Simulation summary

OFR2 run on Cu3AsS4 in Pmn21 finished: calculated widest gap near the Fermi level = 0.922 eV, calculated gap between filled and empty levels = 0.000 eV [experiment: band gap 1.36 eV]
hybrid DFT (HSE06) run on PdIrCs2O6 in P-3m1, neutral hydrogen interstitial (H(i)), supercell size: 30 atoms (remark: not the ground state; doubtful) finished: calculated widest gap near the Fermi level = 1.201 eV
hybrid DFT (HSE06) run on UBaSi2O8 in Cmcm, neutral oxygen-site vacancy (V(O)) (site 2 of 5), supercell size: 24 atoms finished: calculated widest gap near the Fermi level = 2.261 eV, calculated gap between filled and empty levels = 0.482 eV, net spin moment of the cell = 2 μB
DD-RSH-CAM+SOC run on ordered Sn0.125Ge0.625Si0.25 in I-4, lead atom occupying a tin lattice site (Pb(Sn)), substitution level 1/5 finished: calculated widest gap near the Fermi level = 0.543 eV, calculated gap between filled and empty levels = 0.543 eV
hybrid DFT (HSE06) run on PdMgF6 in R-3, calcium atom occupying a magnesium lattice site (Ca(Mg)), substitution level 1/4 finished: calculated widest gap near the Fermi level = 4.064 eV, calculated gap between filled and empty levels = 4.064 eV
hybrid DFT (HSE06) run on Zn3Ta2O8 in C2/c, Ga substituting for Zn (site 2 of 2), 1 in 6 finished: calculated widest gap near the Fermi level = 4.768 eV, calculated gap between filled and empty levels = 0.000 eV [experiment: undoped Zn3Ta2O8 (C2/c): band gap 4.5 eV (powder, UV-Vis diffuse reflectance)]
GW (G₀W₀@r²SCAN) run on PdCs2Sb2 in C2/c finished: calculated widest gap near the Fermi level = 1.328 eV, calculated gap between filled and empty levels = 1.328 eV
DFT (r2SCAN) run on dicalcium aluminate in Ima2, silver atom occupying an aluminum lattice site (Ag(Al)) (6-fold site), with 25% silver finished: calculated widest gap near the Fermi level = 2.751 eV, calculated gap between filled and empty levels = 1.016 eV
r²SCAN+D4 run on AlGa3InP5 in Imm2, arsenic atom occupying a phosphorus lattice site (As(P)) (site 3 of 5), with 20% arsenic finished: calculated widest gap near the Fermi level = 1.487 eV, calculated gap between filled and empty levels = 1.487 eV
hybrid DFT (HSE06) run on Ge5Si7 in P-4m2, tin atom occupying a silicon lattice site (Sn(Si)) (site 1 of 4), substitution level 1/28 finished: calculated widest gap near the Fermi level = 0.925 eV, calculated gap between filled and empty levels = 0.925 eV
hybrid DFT (HSE06) run on Zn2SiO4 in I-42d, As substituting for Si, 1 in 6 finished: calculated widest gap near the Fermi level = 4.041 eV, calculated gap between filled and empty levels = 0.000 eV [experiment: undoped Zn2SiO4 (willemite, R-3): band gap 5.4 eV]
DFT (PBEsol) run on CsNa2H3 in Immm, Ca substituting for Na, 1 in 18 finished: calculated widest gap near the Fermi level = 2.587 eV, calculated gap between filled and empty levels = 0.000 eV
DFT (r2SCAN) run on K2FeGeTe4 in I-42m finished: calculated widest gap near the Fermi level = 0.214 eV, calculated gap between filled and empty levels = 0.214 eV
HISS run on silica in C2/m, bromine atom occupying an oxygen lattice site (Br(O)) (site 4 of 8), substitution level 1/24 (remark: doubtful) finished: calculated widest gap near the Fermi level = 2.780 eV [experiment: undoped SiO2 (quartz, P3121): band gap 9.0 eV (approximate)]
HSE12s run on ordered Sc0.25Al0.75N in P3m1, mercury atom occupying an aluminum lattice site (Hg(Al)) (site 4 of 6), substitution level 1/18 finished: calculated widest gap near the Fermi level = 2.486 eV, calculated gap between filled and empty levels = 0.000 eV, net spin moment of the cell = 1 μB, largest spin moment on one atom = 0.229 μB
hybrid DFT (HSE06) run on Mg3CdZn4O8 in C2 finished: calculated widest gap near the Fermi level = 3.214 eV, calculated gap between filled and empty levels = 3.214 eV
GW (G₀W₀@r²SCAN) run on ordered InP0.125As0.875 in Amm2, gallium atom occupying an indium lattice site (Ga(In)) (site 3 of 5), substitution level 1/16 finished: calculated widest gap near the Fermi level = 0.307 eV, calculated gap between filled and empty levels = 0.307 eV
hybrid DFT (HSE06) run on AlGa6Sb7 in P1, zinc atom occupying a gallium lattice site (Zn(Ga)) (site 5 of 6), substitution level 1/12 finished: calculated widest gap near the Fermi level = 0.992 eV, calculated gap between filled and empty levels = 0.000 eV
DD-r²SCANH run on rhombohedral bismuth telluride finished: calculated widest gap near the Fermi level = 0.839 eV, calculated gap between filled and empty levels = 0.839 eV [experiment: band gap 0.17 eV (rhombohedral tetradymite)]
DFT (LDA) run on W3MoSe8 in P-6m2 finished: calculated widest gap near the Fermi level = 0.888 eV, calculated gap between filled and empty levels = 0.888 eV
hybrid DFT (HSE06) run on TlNa2PO4 in I-42m finished: calculated widest gap near the Fermi level = 4.823 eV, calculated gap between filled and empty levels = 4.823 eV
TM run on Al5InP4Sb2 in P1, arsenic atom occupying a phosphorus lattice site (As(P)) (site 2 of 4), substitution level 1/12 finished: calculated widest gap near the Fermi level = 0.682 eV, calculated gap between filled and empty levels = 0.682 eV
HISS run on Zn3Cd2Mg3O8 in Pm, neutral magnesium-site vacancy (V(Mg)) (site 3 of 3), supercell size: 32 atoms (remark: doubtful) finished: calculated widest gap near the Fermi level = 1.547 eV
DFT (PBEsol) run on Rb2TeCl6 in I4/m finished: calculated widest gap near the Fermi level = 2.524 eV, calculated gap between filled and empty levels = 2.524 eV [experiment: Rb2TeCl6 (Fm-3m): optical gap 2.38 eV (300 K, diffuse reflectance)]
hybrid DFT (HSE06) run on Ba2SnBi2 in Cc finished: calculated widest gap near the Fermi level = 0.302 eV, calculated gap between filled and empty levels = 0.302 eV
hybrid DFT (HSE06) run on Zn6S5Se in C222, neutral zinc self-interstitial (Zn(i)), supercell size: 24 atoms finished: calculated widest gap near the Fermi level = 1.924 eV, calculated gap between filled and empty levels = 1.924 eV
hybrid DFT (HSE06) run on cadmium pyroborate in P-1, copper atom occupying a cadmium lattice site (Cu(Cd)) (site 2 of 2), substitution level 1/8 finished: calculated widest gap near the Fermi level = 3.970 eV, calculated gap between filled and empty levels = 3.970 eV, net spin moment of the cell = 1 μB, largest spin moment on one atom = 0.784 μB
hybrid DFT (HSE06) run on Ga7P2As3Sb2 in R3m finished: calculated widest gap near the Fermi level = 0.422 eV, calculated gap between filled and empty levels = 0.422 eV
LC-ωPBE run on Al4ZnMgO8 in R3m, sulfur atom occupying an oxygen lattice site (S(O)) (next to 2 Al, 1 Mg and 1 Zn), substitution level 1/16 finished: calculated widest gap near the Fermi level = 9.370 eV, calculated gap between filled and empty levels = 9.370 eV
hybrid DFT (HSE06) run on Cd5MgS4Te2 in P3m1, bromine atom occupying a tellurium lattice site (Br(Te)) (next to 4 Cd), substitution level 1/8 finished: calculated widest gap near the Fermi level = 1.317 eV, calculated gap between filled and empty levels = 0.000 eV
hybrid DFT (HSE06) run on CuAs3O8 in C2/m finished: calculated widest gap near the Fermi level = 0.976 eV, calculated gap between filled and empty levels = 0.976 eV
DFT (r2SCAN) run on Bi2Se3O10 in C2/c, P substituting for O (site 4 of 5), 1 in 20 finished: calculated widest gap near the Fermi level = 1.640 eV, calculated gap between filled and empty levels = 1.640 eV